Calculated properties

Ba1 Ga2 Ge2 Li2 (R-3m, #166) was studied in r²SCAN, where its theoretical bandgap equals 0.00 eV.
Within r²SCAN, Mo7 Si3 (P2/m, #10) is found to have a net spin moment of 0.00 μB per atom.
Within r²SCAN, SrCoRh (P4/nmm) is found to have a net spin moment of 0.00 μB per atom.
Within PBEsol+DMFT at 600 K with J = 0.9 eV and a fixed double counting, paramagnetic, FeCoAl2 (P2/m) (j: 0.9, double counting: fixed, bands: pbesol, kelvin: 600) is found to have a gap in the paramagnetic DMFT spectral function of 0.0 eV, a mass enhancement m*/m from DFT+DMFT of 2.15, a DMFT electronic specific heat coefficient per formula unit of 19.2 mJ/(mol K²), a DMFT long-time local moment along one axis in the paramagnetic state, maximum over sites of 0.90 Bohr magnetons and a largest instantaneous local magnetic moment along one axis from DMFT of 1.88 Bohr magnetons.
Mg1 S1 (P42/mnm, #136) was studied in r²SCAN, where its average volume per atom equals 23.6 Å³/atom. In the lab, Mg1 S1 (Fm-3m) shows a volume of 17.61 Å³/atom (diffraction).
As3 Ga2 Sb1 (R3m, #160) was studied in r2SCAN+rVV10, where its average volume per atom equals 24.1 Å³/atom.
the Co1 P1 Sr1(110) surface (I41md, #109) was studied in r²SCAN, where its surface formation energy equals 0.79 J m-2.
Within r²SCAN, Au2 Ge1 Mo1 O6 (P21/m, #11) is found to have an average volume per atom of 14.1 Å³/atom.